First-principles data

| Crystal | Space group | System | Functional | Remark | Result | measured |
|---|---|---|---|---|---|---|
| B2 ZnMn | - | under biaxial strain of +0.8% in the (001) plane | GGA-PBE | - | crystallographic density D_x 7.232 g/cm³; avg. NN distance r_NN 2.618 Å; d_min(Zn–first shell) 2.618 Å; longest Zn bond length in the first coordination shell 2.618 Å; (001) out-of-plane strain -1.522 % | - |
| AlInO3 | R3 | -1.5% equibiaxial strain in (0001), other strain components zero | GGA-PBEsol | - | avg. in-plane stress (+ = tension) -7.190 GPa | - |
| Ru4CoPtNi2 | P4/mmm | - | vdW-DF | - | calculated band gap E_g 0.00 eV | - |
| Ge2SbPTe5 | P3m1 | - | DFT-LDA | - | atomic volume 26.2 Å³ per atom | - |
| Cu | Fm-3m | - | rSCAN | - | atomic volume 11.5 Å³ per atom | volume 11.81 Å³/atom (diffraction) |
| HfO2 (hafnium dioxide) | P4_2/nmc | [100], [001] shear strain component = +1.5% | HSE06@PBE | - | calculated band gap E_g 6.48 eV | unstrained HfO2 (phase not stated): band gap 5.8 eV (approximate) |
| LuTaO4 | P-4m2 | at 4.5 GPa | GGA-PBE | - | CBM effective mass 0.65 mₑ | - |
| Al4PAs3 | Pc | - | DFT-LDA | doubtful: it includes the strain energy of another functional's geometry | E_form -0.50 eV per atom | - |
| Pb2ZrTiO6 (lead zirconate titanate 50/50) | P4mm | - | GLLB-SC | - | calculated band gap E_g 3.23 eV | - |
| Se | C2/m | at 3 GPa | MACE-MPA-0 (machine-learned potential) | doubtful: it relaxed to a cell whose proportions differ from the given one's by over 8% | atomic volume 22.5 Å³ per atom | Se (P21/c) at ambient pressure: volume 28.47 Å³/atom (173 K, diffraction) |
| TlAuTe2 | I-4m2 | under biaxial strain of -0.75% in the (001) plane | MACE-MPA-0 (machine-learned potential) | - | E_strain 0.095 meV per atom; avg. in-plane stress (+ = tension) -0.067 GPa | - |
| NiAgAsCl | R3m | - | GGA-PBE | - | atomic volume 18.8 Å³ per atom | - |
| CsHgAs3O6 | R3 | - | r²SCAN | - | crystallographic density D_x 4.920 g/cm³; avg. NN distance r_NN 1.905 Å; cell parameter along the c axis 7.964 Å | - |
| NiAs-type cobalt monoantimonide | P6_3/mmc | - | AM05 | - | E_form -0.08 eV per atom | formation enthalpy -41.8 kJ/mol, or -0.217 eV/atom (γ) |
| LaLuO3 | P3m1 | +1.5% biaxial strain in the (0001) plane | GGA-PBEsol | - | atomic volume 14.3 Å³ per atom | - |
| W2Se3Te | P3m1 | - | PBE+D3(BJ) | - | E_form -0.41 eV per atom | - |
| Mo2Se3Te | P3m1 | P3m1 order with 24% unlike pairs | r²SCAN+D3(BJ) | - | atomic volume 21.6 Å³ per atom | - |
| Ta2ZrC3 | P-3m1 | under biaxial strain of +1.2% in the (0001) plane | PET-OMat-S (machine-learned potential) | - | E_strain 5.554 meV per atom; avg. in-plane stress (+ = tension) 6.218 GPa | - |
| HgBr (mercury monobromide) | I4/mmm | [110], [001] shear strain component = +2.25% | r²SCAN+D3(BJ) | doubtful: the k-points may have missed a band edge, or a crossing of bands | calculated band gap E_g 2.19 eV | - |
| NaNbO3 | Pm | - | SCAN | doubtful: it includes the strain energy of another functional's geometry | E_form -2.80 eV per atom | NaNbO3 (Pbcm): formation enthalpy -1315.9 kJ/mol (298 K) |
| Cu4Pt | Immm | +2.4% equibiaxial strain in (001), other strain components zero | WC | - | calculated band gap E_g 0.00 eV | - |
| In5Sb4As | R3m | - | SevenNet-l3i5 (machine-learned potential) | - | lowest zone-center optical phonon frequency (negative if imaginary) 21.39 1/cm | - |
| LiGe3O4 | Cmmm | 20 GPa | MACE-MPA-0 (machine-learned potential) | - | atomic volume 10.8 Å³ per atom | - |
| GaReBe4 | F-43m | +1% uniaxial deformation along [111] | GGA-PBEsol | doubtful | E_strain -0.027 meV per atom | - |
| TiZrGe2 | Amm2 | under biaxial strain of -2% in the (001) plane | AM05 | - | DOS near E_F (about ±0.2 eV) 0.386 states/eV per atom | - |
| SnO2 (tin(IV) oxide) | C2/c | - | GGA-PBEsol | doubtful | hole effective mass m_h* harmonically averaged over directions 1.458 mₑ | - |
| Hf3Ti2N5 | R-3m | +0.5% uniaxial strain along [11-20] | GGA-PBE | - | cell parameter along the c axis 38.17 Å; crystallographic density D_x 10.61 g/cm³; avg. NN distance r_NN 2.204 Å; d_min(Ti–first shell) 2.176 Å; longest Ti bond length in the first coordination shell 2.200 Å; average lateral strain -0.126 % | - |
| Os4GeSi3 | R3 | +3% equibiaxial strain in (11-20), other strain components zero | HSE06@PBE | - | calculated smallest direct gap 0.890 eV | - |
| Zr2Pb3O7 | I4/mmm | - | SCAN | - | hole effective mass m_h* harmonically averaged over directions 0.577 mₑ | - |
| rhombohedral bismuth iron oxide | - | under biaxial strain of +1% in the (0001) plane | GGA-PBE | doubtful | calculated smallest direct gap 1.049 eV | - |
| SnRbCsI6 | F-43m | - | GGA-PBEsol | - | E_form -1.10 eV per atom | - |
| NbTaRb2O6 | Pmm2 | - | r²SCAN | - | lattice constant a 4.006 Å; unit cell dimension b 5.802 Å; cell parameter along the c axis 5.827 Å; crystallographic density D_x 6.631 g/cm³; avg. NN distance r_NN 2.095 Å; d_min(Nb–first shell) 1.879 Å | - |